Simulation summary

Cd3FeSe4 [P-4m2] | r²SCAN | density: 5.40 g/cm³ | energy above competing phases: 45 meV/atom | cohesive energy: 2.88 eV/atom
cubic Fe2PdSi [F-43m] | r²SCAN | density: 8.15 g/cm³ | energy above competing phases: 139 meV/atom | cohesive energy: 4.75 eV/atom | states at Fermi level: 0.35 per eV per atom
cubic Yb3TlC [Pm-3m] | r²SCAN | volume: 23 Å³ per atom
orthorhombic BiCuSeCl2 [Cmc21] | r2SCAN+rVV10 | calculated band gap: 0.8 eV [expt.: BiCuSeCl2 (Pnma): band gap 1.33 eV (powder, 300 K, diffuse reflectance)]
trigonal Ba3Fe2TiO9 [P3m1] | r²SCAN | formation energy: -2.6 eV per atom
tetragonal MgZnPo2 [P-4m2] | HSE06 | calculated least direct gap: 1.05 eV
orthorhombic CrC2O4·2H2O [I222] | r2SCAN+U+rVV10 | formation energy: -1.2 eV per atom
NiPd2Cu [R-3m] | r²SCAN | net magnetic moment: 0.3 μB per atom
monoclinic MnFeSi2N4 [P21] | r²SCAN | net magnetic moment: 0.0 μB per atom
orthorhombic Y3Pt5Al4Si2 [Immm] | r²SCAN | volume: 17 Å³ per atom
hexagonal VCrB4 [P6/mmm], spin-unpolarized | r²SCAN | calculated band gap: 0.0 eV
CsWOF5 [P1] | HSE06+D3 | volume: 18 Å³ per atom
orthorhombic LiCa2Zn [Amm2] | r²SCAN | volume: 28 Å³ per atom
orthorhombic UMoB4 [Cmmm] | r²SCAN | density: 9.89 g/cm³ | states at Fermi level: 0.44 per eV per atom
hexagonal Mn3Cu3As2P [P-62m] | r²SCAN | calculated band gap: 0.0 eV
trigonal Li3NiGa2 [P-3m1] | r²SCAN | volume: 13 Å³ per atom
NbI5 [P-1] | HSE06 | calculated band gap: 1.3 eV [expt.: NbI5 (phase not stated): band gap 1.0 eV]
tetragonal SrCaCu2O4 [P4/mmm] | r2SCAN+rVV10 | shear modulus: 77 GPa | Young's modulus: 195 GPa
monoclinic TiSn2O4 [P21/c] | r2SCAN+rVV10 | net magnetic moment: 0.0 μB per atom
RbTlF4 [P21/c] | r²SCAN | formation energy: -2.4 eV per atom
monoclinic K3NiMn2O6 [C2/m] | r2SCAN+U+rVV10 | formation energy: -1.7 eV per atom
hexagonal Rb2NiPdF6 [P63/mmc] | r2SCAN linear response, Monte Carlo | Néel temperature by linear response: 429 K
CsHgInF6 [Pmmm] | r2SCAN+rVV10 | shear modulus: 14 GPa | Young's modulus: 36 GPa
orthorhombic Mg(IO3)(IO4) [Pmn21] | r²SCAN | volume: 15 Å³ per atom